Simulation summary

| crystal | space group | case | measured | functional | volume [Å³/atom] |
|---|---|---|---|---|---|
| chalcopyrite AgFeSe₂ | I4̄2d, No. 122 | - | - | DFT-HSE06 | 24.6 |
| NbRh | P2/m, No. 10 | external pressure of 12 GPa | NbRh (P4/mmm) at ambient pressure: volume 15.38 Å³/atom (diffraction) | optPBE-vdW | 15.2 |
| MgScIrGe | F-43m | - | - | WC | 15.8 |
| B20 PdAl | - | - | - | HSEsol | 14.1 |
| Ba₂ScBiO₆ | R3̄, No. 148 | - | - | mBEEF | 15.0 |
| TiSe₂ | R3m, No. 160 | - | TiSe2 (P-3m1): volume 21.80 Å³/atom (diffraction) | r²SCAN+D3(BJ) | 22.0 |
| La₂GaAl₂Ge | P6̄m2, No. 187 | (0001) plane strained biaxially by -0.5% | - | SevenNet-0 (machine-learned potential) | 24.1 |
| CaCuO2 | P4/mmm | -0.75% uniaxial strain along [110] | - | rMS-RPBEl | 12.2 |
| Rb2AuI | R3m | - | - | DFT-r2SCAN | 46.5 |
| PbZn₃S₄ | P4̄3m, No. 215 | - | - | r²SCAN+rVV10+SOC | 22.7 |
| YIn₂ScO₆ | P1, No. 1 | - | - | SevenNet-0 (machine-learned potential) | 13.7 |
| Au | R3̄m, No. 166 | - | Au (Fm-3m): volume 16.88 Å³/atom (293 K, diffraction) | DFT (LDA) | 16.8 |